First-principles data

r2SCANh run on hexagonal lanthanum oxysulphide finished: theoretical maximum gap around the Fermi energy = 4.077 eV, theoretical energy gap between occupied and unoccupied states = 4.077 eV
DFT-LDA run on ordered Mg0.75Zn0.25Se (space group Cmmm, #65), In(Mg) (site 2 of 2), sublattice concentration 1/12 finished: theoretical maximum gap around the Fermi energy = 0.509 eV, theoretical energy gap between occupied and unoccupied states = 0.000 eV
GGA-PBEsol run on PtCdF6 (space group R-3, #148) finished: theoretical maximum gap around the Fermi energy = 2.198 eV, theoretical energy gap between occupied and unoccupied states = 2.198 eV
PBEsol+D3(BJ) run on SnSSe (space group P3m1), Cl substituting for Se (site 2 of 3), 1 in 12 (remark: doubtful) finished: theoretical maximum gap around the Fermi energy = 0.497 eV; vs measured: SnSSe (alloy, P-3m1): band gap 1.59 eV (nanostructure, diffuse reflectance)
r²SCAN run on AlF3 (aluminum trifluoride) (space group Pm-3m, #221), neutral Li(i), 32-atom simulation cell finished: theoretical maximum gap around the Fermi energy = 8.489 eV, theoretical energy gap between occupied and unoccupied states = 0.000 eV; vs measured: undoped AlF3 (R-3c): band gap 11.0 eV (approximate value)
PBEsol0 run on HfZr2GeO8 (space group Pm) finished: theoretical maximum gap around the Fermi energy = 6.239 eV, theoretical energy gap between occupied and unoccupied states = 6.239 eV
HSE03 run on HfSSe (space group R3m, #160) finished: theoretical maximum gap around the Fermi energy = 0.863 eV, theoretical energy gap between occupied and unoccupied states = 0.863 eV
GGA-PBE run on Ta2AgNaS6 (space group C2/m, #12) finished: theoretical maximum gap around the Fermi energy = 0.226 eV, theoretical energy gap between occupied and unoccupied states = 0.226 eV